DFT (PBEsol) predicts that the monoclinic Mg1 Sb2 (010) surface (No. 11) (8.1 Å thick film) has a calculated minimum direct energy gap of 0.620 eV.
Experimentally, the (111) surface of Al (Fm-3m) has a work function of 4.24 eV (fcc, single crystal, (111) face). DFT (PBEsol) gives the cubic Al (111) surface (No. 225) (20.9 Å thick film) a vacuum work function of 4.11 eV.
SevenNet-l3i5 (machine-learned potential) gives neutral interstitial O in 2Ha-TaSe2 (24-atom simulation cell, Ta-rich chemical potentials) (remark: doubtful: it includes the strain energy of another functional's geometry) a defect formation enthalpy ΔH_f of -0.59 eV.
r2SCAN meta-GGA gives the orthorhombic Al2 Mo1 (010) surface (No. 65) (6.1 Å thick film) a D(E) averaged from about 0.2 eV below to about 0.2 eV above E_F of 0.687 states/eV per atom.
DFT-LDA gives a sheet of Sb4S3SeTe2 (Pm) (3 layers) a calculated minimum direct energy gap of 0.199 eV.
When Mg2Ge (Fm-3m) is measured, the bulk modulus is 54.6 GPa (single crystal, from measured single-crystal elastic constants). PET-MAD-S 1.6 (machine-learned potential) predicts that cubic Mg2Ge has a B_0 of 55 GPa.
Measurements on ZnO (wurtzite, P63mc) find an electron affinity of 4.35 eV. PW91 predicts that the B1 ZnO (001) surface (10.7 Å thick film) has an electron affinity of 4.29 eV.
PET-OMat-S (machine-learned potential) predicts that Si substituting for Al in In2GaAlO6 (R3) (1 in 4) has a ΔE_sub of 1.81 eV.
PBEsol+D3(BJ) predicts that trigonal Al5 As3 Ga1 P3 (No. 156) (remark: doubtful: it includes the strain energy of another functional's geometry) has an E_f of -0.42 eV/atom.
DFT (PBEsol) gives cubic B6 Ni20 Sn3 (No. 225) (remark: doubtful: the moment doesn't fit the electron count, so bands are partly filled on this k-mesh) a maximum local spin moment of 0.048 μB.
DFT (PBEsol) gives substitutional Mn on the Mo site in γ-MoC (25% Mn doping) a unit cell dimension a of 2.841 angstrom, a c-axis lattice parameter of 2.749 angstrom, an avg. dopant–NN distance (6 neighbors) of 2.119 angstrom and a relative change in mean atomic volume of -5.522 %.
In the lab, BAs (F-43m) shows a = 4.78 Å (zincblende, 298 K) and a density of 5.22 g/cm³. DFT (PBEsol) predicts that cubic BAs (F-43m) has a unit cell dimension a of 4.774 angstrom, a theoretical density of 5.232 g/cm³, an average nearest-neighbor distance ⟨d_NN⟩ of 2.067 angstrom and a separation of the closest pair of atoms of 2.067 angstrom.
As measured, Mg0.5Zn0.5O (alloy, P63mc) has a band gap of 4.5 eV (film). DFT (PBEsol) gives orthorhombic ordered Mg0.5Zn0.5O (No. 65) a calculated minimum direct energy gap of 1.965 eV.
TPSS predicts that monoclinic ordered CdS0.2Te0.8 (No. 8) has a m_h* (harmonic average over directions) of 0.193 m_e.
PW91 gives monoclinic C6 Hf1 Nb3 Ti2 (No. 12) a D(E) averaged from about 0.4 eV below to about 0.4 eV above E_F of 0.307 states/eV per atom.
PET-MAD-S 1.6 (machine-learned potential) gives orthorhombic Cu1 In4 (No. 68) an atomic volume of 23.2 A^3/atom.